cubic barium tin oxide (Pm-3m, No. 221) by r²SCAN => volume 14.1 Å³/atom [observed: volume 13.87 Å³/atom (diffraction)]
LaSnSbSe6 (P312) by MACE-MPA-0 (machine-learned potential) => volume 29.4 Å³/atom